Calculated properties

cubic germanium telluride was studied in PBE0, where its theoretical smallest direct gap equals 1.089 eV.
C4SiTi3 in No. 215 was studied in PET-OMat-S (machine-learned potential) (remark: without LO-TO splitting), where its highest zone-center phonon equals 680 cm⁻¹.
Within DFT (PBE), GeOs3Si2V3 in No. 46 is found to have a volume of 14.1 Å³ per atom.
Within DFT (PBE), MnCoNi6 in P4/mmm is found to have a lattice constant a of 3.544 Å, a lattice constant c of 7.119 Å, a density of 8.654 g/cm³, a mean distance to the nearest neighbour of 2.487 Å, a shortest distance from Ni to its first shell of neighbours of 2.481 Å and a longest distance from Ni to its first shell of neighbours of 2.542 Å.
CdHgSeTe in R3m was studied in SevenNet-0 (machine-learned potential), where its formation energy equals -0.36 eV per atom.
alpha-lithium metaborate was studied in DFT (PBEsol), where its lattice constant a equals 5.847 Å, its lattice constant b equals 4.368 Å, its lattice constant c equals 6.404 Å, its density equals 2.232 g/cm³, its mean distance to the nearest neighbour equals 1.499 Å and its β of the conventional cell equals 115.2 °. In experiments on it, a = 5.853, b = 4.346 Å (monoclinic, infinite BO2 chains, single crystal, P2_1/c setting, single-crystal XRD, on the paper's own axes) and the density is 2.18 g/cm³.
Within r2SCAN meta-GGA, CsLiMoS4 in No. 216 is found to have a theoretical smallest direct gap of 1.975 eV.
A sheet of In6Se5S (+2% uniaxial strain along a shortest lattice vector, other dimensions held) was studied in r²SCAN+D3(BJ), where its electron effective mass equals 0.20 electron masses.
B20 GeRu in No. 198 was studied in PET-MAD-S 1.6 (machine-learned potential), where its volume equals 14.4 Å³ per atom.
Sc2InN3 in Immm (-1.2% uniaxial strain along [100]) was studied in AM05, where its theoretical smallest direct gap equals 1.595 eV.
TaVC2 in P4/mmm (on the lattice of TaNbC2) was studied in DFT (PBEsol), where its elastic constant C13 equals 81.17 GPa, its elastic constant C33 equals 496.5 GPa and its elastic constant C44 equals 163.8 GPa.
Within PET-OMAD-S (machine-learned potential), Al2NP in No. 156 is found to have a lowest optical phonon at the zone centre (negative if imaginary) of 27.11 cm⁻¹.